Computed values

crystal; space group; system; theory; calculated energy gap [eV]; experiment
monoclinic KNa2Sc3Se6; Cm; -; TASK; 2.3; -
rhombohedral CN2OSr2; R-3m; -; WC; 3.5; -
rhombohedral Cd2HgMg2Te5; R3m; under 4.5 GPa; DFT (LDA); 0.8; -
AgGaPH; P3m1; -; DFT-HSE06; 1.0; -
WRuAl2; I4/mmm; -; PBEsol+DMFT; 0.0; -
trigonal Cd5MgS4Se2; P-3m1; -; DFT-HSE06; 0.7; -
orthorhombic CsSe3YZn; Cmcm; using the CsYCdSe3 cell parameters; DFT (LDA); 2.0; unstrained CsSe3YZn (Cmcm): band gap 2.41 eV ((010) face, optical)
MgZnO2; R3m; at 10 GPa; DFT-HSE06; 3.6; MgZnO2 (alloy, P63mc): band gap 4.5 eV (film)
rhombohedral Ga2InN4Sc; R-3m; -1.2% isotropic strain within the (0001) plane; DFT-r2SCAN; 1.8; -
SrPdTe; P-6m2; -; rev-vdW-DF2; 0.0; -
TaTiN2; Cmc21; -; DFT-HSE06; 0.0; -
orthorhombic I2ORu; Immm; -; r2SCAN+rVV10; 0.0; -
rhombohedral BaCO3; R3m; -0.5% isotropic strain within the (0001) plane; HSEsol; 6.3; -
chalcopyrite AgAlS2; -; -; DFT-HSE06; 3.2; band gap 3.13 eV (single crystal, room-temperature gap)
tetragonal N2SiZn; I-42d; under 3 GPa; DFT-HSE06; 4.6; -
orthorhombic CNb2O3Zr2; Cmmm; -; HSEsol; 0.0; -